HSE06+D3 predicts that LuBiO2Se (No. 63) has a magnetic moment per atom of 0.00 μB per atom.

DD-r2SCANH gives LiAlF4 (I-4m2) a smallest vertical gap relative to the band gap Eg, both from DD-r2SCANH of 0.39 eV.

HSE06 gives CsAlMo2O8 (No. 164) an atomic volume of 18.6 A^3/atom. When it is measured, the volume is 17.87 Å³/atom (diffraction).

PBE gives AgCu2CrCl6 (R-3) a calculated smallest direct band-gap energy Eg,dir of 0.78 eV.

PBE gives Ta6Cu5Al5Si2 (No. 12) an atomic volume of 14.4 A^3/atom.

r2SCAN+rVV10 predicts that Ti2WB2C2 (No. 187) has a formation energy per atom of -0.74 eV atom⁻¹.

r2SCAN predicts that AcNi2Sn2 (No. 12) has a magnetic moment per atom of 0.00 μB per atom.

r2SCAN gives Rb2Be2MnS4 (C2/c) a magnetic moment per atom of 0.00 μB per atom.

r2SCAN gives UTa2C3 (P-3m1) (remark: the magnetic order is undecided) a magnetic moment per atom of 0.00 μB per atom.

r2SCAN gives PbZrF8 (No. 7) a magnetic moment per atom of 0.00 μB per atom.

r2SCAN predicts that Li2MgGeS4 (No. 7) has a formation energy per atom of -1.21 eV atom⁻¹.

r2SCAN+rVV10 gives SrMg2Br6 (P-31m) a formation energy per atom of -1.92 eV atom⁻¹.

HSE06 gives CuAlS2 (No. 156) a formation energy per atom of -0.86 eV atom⁻¹.

r2SCAN gives Hg3Te2Br2 (I213) a r2SCAN electronic dielectric constant of 6.62.

r2SCAN gives Mn6SiBC2 (Amm2) a magnetic moment per atom of 1.45 μB per atom.

HSE06 gives CsAcCdTe3 (No. 63) a calculated smallest direct band-gap energy Eg,dir of 2.48 eV.

r2SCAN+rVV10 predicts that Cs2Ag2F5 (No. 123) has a D_calc of 5.54 g cm⁻³, an energy relative to competing phases of 20 meV/atom, an E_coh per atom of 3.46 eV atom⁻¹ and a density of states at the Fermi level of 0.29 per eV per atom.

HSE06 gives K2Ti2O5 (No. 12) a calculated bandgap energy of 5.19 eV.

r2SCAN+U gives MgV2O5 (No. 63) an atomic volume of 12.6 A^3/atom.

RPBE against the same mixture predicts that Ca2Sn2Si3O12 (No. 142) (compare: mixture) has an energy above the competing-phase mixture (RPBE) of 58 meV/atom.

r2SCAN predicts that Ca2FeCo2Ge5 (Ibam) has an atomic volume of 16.5 A^3/atom.

r2SCAN+U predicts that Li3Mg2Cr3O8 (No. 22) has a D_calc of 4.18 g cm⁻³ and an energy relative to competing phases of 9 meV/atom.

r2SCAN predicts that KCuF6 (No. 148) has an atomic volume of 13.4 A^3/atom.

HSEsol gives TlAl2TeBr5 (P-1) an atomic volume of 37.1 A^3/atom.